r²SCAN+rVV10 gives Bi$_2$SnSe$_4$ in C2/m, no. 12 a net magnetization of 0.0 μB/atom.
DD-RSH-CAM with spin-orbit coupling gives KCd$_4$P$_3$ in R-3m, no. 166 a theoretical difference between the lowest direct and fundamental band gaps (E$_{dir}$ − E$_g$) in DD-RSH-CAM of 0.00 eV.
DFT (r2SCAN) predicts that CaTaN$_2$ in P4/nmm, no. 129 has an E$_{form}$ of -1.2 eV/atom. Experimentally, CaTaN2 (R-3m) has a formation enthalpy of -643.7 kJ/mol (powder, high-temperature oxide melt drop solution calorimetry).
DFT (r2SCAN) gives WReAl in I4mm, no. 107 a mass density of 14.79 g cm⁻³, a cohesive energy per atom of 6.54 eV/atom and a total DOS at the Fermi energy of 0.30 per eV per atom.